We ran HSE06 on CsKCa₂Bi₂ (space group P4mm, tetragonal) and found that its computed band gap is 1.4 eV. We ran HSE06@PBE on CsCdCO₃F (space group P6̄m2, hexagonal) and found that its computed band gap is 3.2 eV. When PdPtNi₄B₂ (space group Amm2, orthorhombic) (+1.6% isotropic strain within the (001) plane) is calculated with HSE06 (remark: doubtful: it relaxed to a cell whose proportions differ from the given one's by over 8%), the computed band gap is 0.0 eV. When Hf₃RhFe₂Al₃ (space group P6̄2m, hexagonal) is calculated with PBEsol+DMFT, the computed band gap is 0.0 eV. When Pt7NiGe4 (space group C2/m) (on the lattice of Co7NiGe4) is calculated with HSE03, the computed band gap is 0.0 eV. When Co₂PtGeSi₂ (space group P4/mmm, tetragonal) (same cell size and shape as Co₂NiGeSi₂) is calculated with PBEsol+SOC, the computed band gap is 0.0 eV. When CoNi3Cu4 (space group I4/mmm) (at 15 GPa) is calculated with GAM, the computed band gap is 0.0 eV. When C14 TiCr₂ (space group P6₃/mmc, hexagonal) (at 6 GPa) is calculated with HSE06, the computed band gap is 0.0 eV. We ran HSE06 on Ca₂Ir₄InGe₃ (space group P4̄m2, tetragonal) (uniaxial strain ∥ [001]: -3.6%) and found that its computed band gap is 0.0 eV. We ran HISS+SOC on PbSi5Ge6 (space group P3m1) (at 1.5 GPa) and found that its computed band gap is 0.0 eV. When Ca₃SiO (space group Imma, orthorhombic) (uniaxial strain ∥ [100]: -1%) is calculated with LDA, the computed band gap is 0.0 eV. Measurements on unstrained Ca3SiO (Imma) find a band gap of 0.87 eV (powder, diffuse reflectance). We ran LDA on Cs₂CdAsH (space group P2₁/m, monoclinic) and found that its computed band gap is 1.2 eV. When CTe₂ (space group Pbcn, orthorhombic) is calculated with r²SCAN, the computed band gap is 1.2 eV. We ran HSE06 on BeP₂ (space group P2₁/c, monoclinic) (at 10 GPa) and found that its computed band gap is 1.6 eV. We ran r²SCAN on VCo2Ga (space group Fm-3m) and found that its computed band gap is 0.0 eV. We ran evGW@r2SCAN on SiGe3N4O2 (space group P1) (+4.5% biaxial strain in the (001) plane) and found that its computed band gap is 5.5 eV. We ran HSE06 on In₄NSb₃ (space group R3m, rhombohedral) and found that its computed band gap is 0.0 eV. We ran HSE06 on Ta₃B₂ (space group P4/mbm, tetragonal) and found that its computed band gap is 0.0 eV. When FePt₃ (space group I4/mmm, tetragonal) (+1.5% isotropic strain within the (001) plane) is calculated with r2SCAN+rVV10, the computed band gap is 0.0 eV. When Mg₂ZnBN₃ (space group P6₃/mmc, hexagonal) (-2.25% isotropic strain within the (0001) plane) is calculated with PBEsol, the computed band gap is 0.9 eV. We ran LDA on KNaTa₂O₆ (space group Amm2, orthorhombic) and found that its computed band gap is 2.1 eV. We ran HSE06 on anhydrous copper nitroprusside (FeCuC₅N₆O) and found that its computed band gap is 3.9 eV. When Ba₂Pd₃O₅ (space group Cmmm, orthorhombic) (at 5 GPa) is calculated with r²SCAN, the computed band gap is 0.0 eV. We ran r2SCAN+D3(BJ) on In4Ga2Te3Se3 (space group P3m1) (at 2 GPa) and found that its computed band gap is 0.7 eV.